Crystal; Symmetry; Case; expt.; Method; Remark; Result
ScGeNbO₆; #102; neutral germanium antisite on the niobium site (Ge_Nb), 36-atom cell; -; DD-RSH-CAM; -; "computed maximum gap around the Fermi energy 3.225 eV; computed energy gap between occupied and unoccupied states 1.024 eV; total magnetization of the cell 1 Bohr magnetons; largest local magnetic moment (spin contribution) 0.372 Bohr magnetons"
TaFeSr₂O₆; #225; -; TaFeSr2O6 (alloy, Pnma): band gap = 2.08 eV (nanostructure, diffuse reflectance); r2SCAN+rVV10; not the ground state; "computed maximum gap around the Fermi energy 1.015 eV; computed energy gap between occupied and unoccupied states 1.015 eV"
Ga₅BAs₆; #1; substitutional aluminum impurity at the boron site (Al_B), 1 in 4; -; r2SCAN0; -; "computed maximum gap around the Fermi energy 2.190 eV; computed energy gap between occupied and unoccupied states 2.190 eV"
SnGeSi₄N₈; #82; -; -; evGW@r2SCAN; -; "computed maximum gap around the Fermi energy 4.859 eV; computed energy gap between occupied and unoccupied states 4.859 eV"
NiSr₂PoO₆; #12; neutral oxygen vacancy defect (v_O) (5-fold site), 30-atom cell; -; HSE06; -; "computed maximum gap around the Fermi energy 0.832 eV; computed energy gap between occupied and unoccupied states 0.832 eV"
Sc₄GeO₈; #12; neutral scandium vacancy defect (v_Sc) (4-fold site), 26-atom cell; -; PBEsol; doubtful; "computed maximum gap around the Fermi energy 2.555 eV; computed energy gap between occupied and unoccupied states 0.493 eV"
AgLaSrSe₃; #12; -; -; r2SCAN; -; "computed maximum gap around the Fermi energy 1.185 eV; computed energy gap between occupied and unoccupied states 1.185 eV"
tricalcium tellurate (Ca₃TeO₆); #14; substitutional silver impurity at the calcium site (Ag_Ca) (6-fold site), 1 in 12; -; PBEsol; -; "computed maximum gap around the Fermi energy 2.246 eV; computed energy gap between occupied and unoccupied states 0.156 eV"